According to r2SCAN+rVV10, orthorhombic antimony sulfoiodide (Pnma) (remark: doubtful) has a hole effective mass (harmonic mean over directions) of 0.599 mₑ.

Experimentally, unstrained PbHfO3 (perovskite, Pbam) has a band gap of 3.4 eV (optical measurement). At the HSE06 hybrid DFT level, rhombohedral lead hafnate (R3m) ((0001) plane strained biaxially by +2%) shows a calculated bandgap of 4.07 eV.

According to PET-MAD-S 1.6 (machine-learned potential), tetragonal Hf2AuCuSi4 (P-4m2) ((110) plane strained biaxially by +1.6%) has a strain energy per atom of 6.214 meV atom⁻¹ and a mean in-plane stress σ_∥ (positive = tensile) of 3.848 GPa.

When MgSiN2 (Pna21) is measured, the smallest direct gap is 6.35 eV (film, optical transmittance). According to HSEsol, trigonal magnesium silicon nitride (P3m1) has a calculated lowest direct bandgap of 2.725 eV.